Crystal & Symmetry & System & Functional & Remark & Volume [Å³ per atom] & measured \\
\hline
LaTlS$_{2}$ & R-3m & - & HISS & - & 29.3 & - \\
barium strontium cadmium telluride Ba2SrCdTe4 & P2/m & - & DFT-PBEsol & - & 36.6 & - \\
In$_{2}$AlP$_{2}$As & I4/mmm & - & PBEsol+D3(BJ) & - & 18.9 & - \\
AgCo$_{5}$Al$_{6}$ & Cmmm & - & DFT-PBEsol & - & 12.0 & - \\
B5Al3PSb7 & Pmm2 & -2.4% uniaxial strain along [100] & DFT-PBEsol & - & 20.6 & - \\
vysotskite (PdS) & P4$_{2}$/m & +1.2% [100] uniaxial strain & DFT-HSE06 & - & 17.3 & unstrained PdS (P42/m): volume 17.07 Å³/atom (diffraction) \\
Cd$_{2}$LaRh & Cmcm & +2% [010] uniaxial strain & PET-OMAD-S (machine-learned potential) & doubtful: it relaxed to a cell whose proportions differ from the given one's by over 8% & 21.9 & - \\
Ge$_{2}$BiSc$_{3}$Te$_{8}$ & Pm & - & rev-vdW-DF2 & - & 30.0 & - \\
ScAl$_{6}$BP$_{8}$ & P3m1 & - & SevenNet-l3i5 (machine-learned potential) & - & 20.4 & - \\
Nb$_{5}$Pb & Cmmm & - & HSEsol & - & 18.2 & - \\
Sc2PtGa & P4/mmm & - & MS-B86bl & - & 18.5 & - \\
Bi2O2Se & I4/mmm & - & DFT-PBEsol & - & 18.2 & volume 18.49 Å³/atom (diffraction) \\
Sc$_{2}$CoSn & P4/mmm & - & MACE-MPA-0 (machine-learned potential) & - & 19.0 & - \\
Ge$_{5}$STe$_{4}$ & R-3m & - & DFT-r2SCAN & - & 25.1 & - \\
Sr$_{2}$Er$_{2}$Cr$_{4}$O$_{11}$ & Cmmm & - & PBE+U & - & 12.2 & - \\
NiCo$_{2}$CuAl$_{4}$ & R-3m & - & EAM (force field) & - & 13.3 & - \\